HSE06 run on tungsten trioxide (WO3) (space group P-421m, no. 113), -0.75% (100) biaxial strain finished: volume = 13.8 Å³ per atom [experiment: unstrained WO3 (P21/c): volume 13.24 Å³/atom (diffraction)]
WC run on zirconium disilicide (ZrSi2) (space group Cmmm, no. 65) finished: volume = 16.7 Å³ per atom [experiment: ZrSi2 (Cmcm): volume 16.79 Å³/atom (diffraction)]
r2SCAN+D3(BJ) run on Ge7Si (space group Cm, no. 8) finished: volume = 22.2 Å³ per atom
LDA run on Ge3Sn3S4Se2 (space group P3m1, no. 156) finished: volume = 21.8 Å³ per atom